{"formula": "Sn3PtS7Se", "sg": "R3m", "case": "under uniaxial strain of +0.5% in the [0001] direction", "xc": "DFT-r2SCAN", "remark": "doubtful", "average high-frequency dielectric constant": 7.311, "mean long-wavelength refractive index": 2.704}
{"formula": "Ba2ZnMoO6", "sg": "Fm-3m", "case": "at 8 GPa", "xc": "DFT-PBE", "average high-frequency dielectric constant": 5.338, "mean long-wavelength refractive index": 2.310, "birefringence n∥ − n⊥ relative to the optic axis": 0.000}
{"formula": "1T-SnSSe", "case": "(0001)-plane biaxial strain: -1.2%", "xc": "r2SCAN+D3(BJ)", "average high-frequency dielectric constant": 8.656}
{"formula": "beta-NaS", "sg": "P63/mmc", "case": "+3% biaxial strain in the (11-20) plane", "xc": "DFT-PBEsol", "remark": "doubtful", "average high-frequency dielectric constant": 4.207, "mean long-wavelength refractive index": 2.051}
{"formula": "In2AlN3", "sg": "P-3m1", "case": "at 4 GPa", "xc": "DFT-PBE", "remark": "doubtful", "average high-frequency dielectric constant": 8.366, "mean long-wavelength refractive index": 2.892}
{"formula": "CsCuO2", "sg": "Cmcm", "case": "+0.75% biaxial strain in the (001) plane", "xc": "DFT-PBEsol", "remark": "doubtful", "average high-frequency dielectric constant": 3.990, "mean long-wavelength refractive index": 1.998}
{"formula": "WMoTe4", "sg": "P-6m2", "xc": "PBE+D3(BJ)", "remark": "doubtful", "average high-frequency dielectric constant": 17.44, "mean long-wavelength refractive index": 4.176}
{"formula": "zinc-blende ZnSe", "sg": "F-43m", "case": "(001)-plane biaxial strain: +0.5%", "experiment": "unstrained ZnSe (cubic, F-43m): electronic permittivity 5.9, refractive index 2.6 (single crystal, at 633 nm)", "xc": "DFT-PBEsol", "remark": "doubtful", "average high-frequency dielectric constant": 7.491, "mean long-wavelength refractive index": 2.737}
{"formula": "Rb2ClBr", "sg": "P4/mmm", "xc": "DFT-PBEsol", "average high-frequency dielectric constant": 2.753, "mean long-wavelength refractive index": 1.659, "birefringence n∥ − n⊥ relative to the optic axis": -0.006}
{"formula": "GaAlP2", "sg": "P-4m2", "case": "under uniaxial strain of +3% in the [100] direction", "xc": "DFT-PBEsol", "remark": "doubtful", "average high-frequency dielectric constant": 9.584}
{"formula": "yttrium(III) fluoride (YF3)", "sg": "R-3c", "experiment": "YF3 (Pnma): electronic permittivity 2.453 (along c, 295 K, polarized infrared reflectance), refractive index 1.46 (at 2500 nm)", "xc": "DFT-PBEsol", "average high-frequency dielectric constant": 1.986, "mean long-wavelength refractive index": 1.409, "birefringence n∥ − n⊥ relative to the optic axis": 0.000}
{"formula": "zirconium disulphide (ZrS2)", "sg": "P-3m1", "case": "(0001)-plane biaxial strain: -2.25%", "experiment": "unstrained ZrS2 (P-3m1): electronic permittivity 9.23 (in the basal plane, infrared reflectivity)", "xc": "DFT-PBEsol", "remark": "doubtful", "average high-frequency dielectric constant": 11.78}
{"formula": "MgZnTe2", "sg": "P3m1", "case": "(0001)-plane biaxial strain: -0.8%", "xc": "DFT-PBEsol", "remark": "doubtful", "average high-frequency dielectric constant": 7.214}
{"formula": "O1-nickel(IV) oxide", "xc": "PBE+D3(BJ)", "remark": "doubtful", "average high-frequency dielectric constant": 13.00}
{"formula": "β-NaFeO2-type magnesium silicon nitride", "xc": "DFT-r2SCAN", "average high-frequency dielectric constant": 4.085}
{"formula": "cubic strontium titanium trioxide", "sg": "Pm-3m", "experiment": "electronic permittivity 5.2 (perovskite), refractive index 2.49 (average index, visible); SrTiO3 (phase not stated): size of the birefringence 0.0024 (single crystal, fully 18O-substituted, approximate low-temperature maximum, under 1.40 kV/cm along [110], rotating analyzer)", "xc": "DFT-PBE", "average high-frequency dielectric constant": 6.216, "mean long-wavelength refractive index": 2.493, "birefringence n∥ − n⊥ relative to the optic axis": 0.000}